Q: What does GGA-PBEsol give for cubic Co8Mn3AlGa4 in Pm-3m, #221?
A: The energy of formation is -0.3 eV/atom.

Task: estimate the rev-vdW-DF2 result for a sheet of monoclinic In6TeS3Se2 in Cm, #8 (1 layer).
Answer: mean electron mass 0.20 m_e

Task: estimate the r²SCAN result for Bi(Zn) (site 3 of 3) in tetragonal Zn3P2 (1 in 24).
Answer: substitution energy 2.3 eV

Q: What does rMGGAC give for monoclinic KLiMgO2 in C2/m, #12 (remark: doubtful)?
A: The hole mass (harmonic mean over directions) is 3.025 m_e.

Q: What does SevenNet-0 (machine-learned potential) give for Sn(Sb) in trigonal InSb in P3m1, #156 (1 in 18)?
A: The substitution energy is 0.4 eV.

Q: What does r2SCAN+D3(BJ) give for a sheet of rhombohedral ScCl in R-3m, #166 (2 layers)?
A: The density of states within about 0.2 eV of the Fermi level is 1.633 states/eV per atom.

Task: estimate the PET-OMat-S (machine-learned potential) result for orthorhombic AgCuAu2Sn2 in Immm, #71 (remark: without LO-TO splitting).
Answer: top optical phonon 150 cm-1

Q: What does r²SCAN give for V(N)^{0} (site 1 of 7) in monoclinic Ga6AlN7 in Cm, #8 (28-atom cell)?
A: The mean outward shift of the defect site's first shell of neighbours is -0.061 Å and the largest shift of a host atom is 0.086 Å.

Q: What does HSE give for Cl(S) (site 3 of 4) in monoclinic Hg2Zn3S4Se in Cm, #8 (1 in 20)?
A: The theoretical widest gap near the Fermi level is 1.592 eV and the theoretical gap between filled and empty levels is 0.000 eV.

Q: What does HSE give for trigonal Nb5Mo4 in P-3m1, #164?
A: The theoretical band gap is 0.0 eV.

Q: What does SG4 give for Ta2V3Cu in R-3m?
A: The density of states within about 0.4 eV of the Fermi level is 1.155 states/eV per atom.

Task: estimate the optB88-vdW result for hexagonal CaLaRh4In2 (11-20) in P-6m2, #187 (9.1 Å film).
Answer: work function 3.7 eV

Q: What does rVV10 give for rhombohedral BiAsSe3 in R3m, #160?
A: The lowest optical phonon at the zone centre (negative if imaginary) is 32.25 cm⁻¹.

Q: What does HSE give for CaAu8Al4 in C2/m?
A: The density of states within about 0.4 eV of the Fermi level is 0.263 states/eV per atom.

Q: What does MACE-MPA-0 (machine-learned potential) give for tetragonal ZnHfN2 in I-42d, #122 (remark: without LO-TO splitting)?
A: The top optical phonon is 652 cm-1.

Q: What does HSE give for orthorhombic CsAuTe (001) in Pmma, #51 (14.5 Å film)?
A: The ionization energy is 3.8 eV.

Task: estimate the mBEEF result for V(O)^{0} (5-fold site) in rhombohedral K3Mn2O8 in R-3m, #166 (26-atom cell).
Answer: density of states within about 0.4 eV of the Fermi level 0.324 states/eV per atom, spin polarisation near the Fermi level 96.90 %, net spin moment of the cell 4 μB and largest spin moment on one atom 1.379 μB

When undoped CuGaTe2 (I-42d) is measured, the band gap is 1.2 eV.
Q: What does HSE give for Sc substituting for Ga in chalcopyrite CuGaTe2 in I-42d (1 in 8)?
A: The theoretical widest gap near the Fermi level is 1.425 eV and the theoretical gap between filled and empty levels is 1.425 eV.

Q: What does r²SCAN give for a (010) film of Sc2NiAs (about 9 Å thick (on the ordered crystal's own axes), with Pt for the outermost Ni)?
A: The net moment is 0.1 μB/atom.

Task: estimate the HSE result for a (010) film of Sc3Sb2Te (about 12 Å thick ({110} on the underlying cubic axes)).
Answer: density of states within about 0.2 eV of the Fermi level 0.490 states/eV per atom

Q: What does HISS give for tetragonal MgHfZrPd (110) in P4mm, #99 (6.9 Å film)?
A: The density of states within about 0.2 eV of the Fermi level is 0.670 states/eV per atom.

Task: estimate the rVV10 result for monoclinic ordered Sb2S1.5Te1.5 in P2/m, #10.
Answer: lowest optical phonon at the zone centre (negative if imaginary) -71.66 cm⁻¹

Q: What does HISS give for the (010) surface of LiFeAl2O6 in C2/m (12.6 Å film) (remark: not the ground state; doubtful: it includes the strain energy of another functional's geometry)?
A: The surface energy is 1.5 J/m2.

Q: What does r²SCAN give for Y3PbGeSi2 in P-1?
A: The mean distance from Pb to its 9 nearest neighbours is 3.140 Å.